Crystal  Symmetry  Method  Result  measured
Cu2MgSnS4  I-42m, no. 121  r²SCAN  cell volume per atom 20.6 A^3/atom  -
ScOBr  P4/nmm, no. 129  r2SCAN+D4  cell volume per atom 18.2 A^3/atom  ScOBr (Pmmn): volume 20.36 Å³/atom (293 K, diffraction)
Ta4FeSi  P4/mcc, no. 124  r²SCAN  cell volume per atom 16.0 A^3/atom  -
Mg2Zn3SeS4  I-4m2  r²SCAN  total magnetic moment per atom 0.00 μB/atom  -
Rb2HfF6  P-3m1, no. 164  r2SCAN+rVV10  frequency of the lowest-lying optic mode at the zone centre 60 1/cm; highest Γ-point phonon frequency including LO–TO splitting 594 1/cm  -
hcp Mg  -  r²SCAN  intrinsic resistivity at 300 K 4.1 uOhm cm  resistivity 4.45 μΩ cm (99% purity)
KMgAs  P63/mmc, no. 194  r2SCAN+rVV10  total magnetic moment per atom 0.00 μB/atom  -
hieratite (K2SiF6)  -  r²SCAN  ρ 2.82 g/cm3; energy above the lowest-energy combination of other phases -73 meV per atom; cohesive energy 4.71 eV/atom  density 2.665 g/cm³ (hieratite)